[r2SCAN] tetragonal SrZnO2 (P-4m2): V/N = 14.0 A^3/atom; vs observed: SrZnO2 (Pnma): volume 13.90 Å³/atom (diffraction)